r²SCAN+rVV10 run on rhombohedral YInSe3 (R3m) finished: atomic volume = 28.6 Å^3/atom
r²SCAN+rVV10 run on orthorhombic NiBO3 (Pmma) finished: atomic volume = 8.2 Å^3/atom
r²SCANh run on tetragonal Li2ZnO2 (I-4) finished: atomic volume = 9.6 Å^3/atom
r²SCAN0 run on CsSiBO4 (Pnma) finished: atomic volume = 13.3 Å^3/atom
r2SCAN run on tetragonal NaCa2CmTe4 (I4/mmm) finished: atomic volume = 32.4 Å^3/atom
r²SCAN+rVV10 run on orthorhombic dicalcium silicide (Pnma), spin polarization neglected finished: atomic volume = 27.2 Å^3/atom
r2SCAN run on orthorhombic LiLa2HO3 (Immm) finished: atomic volume = 12.4 Å^3/atom
r²SCAN+rVV10 run on rhombohedral manganese bismuth telluride (Bi2MnTe4) (R-3m) finished: atomic volume = 32.0 Å^3/atom [experiment: volume 31.69 Å³/atom (diffraction)]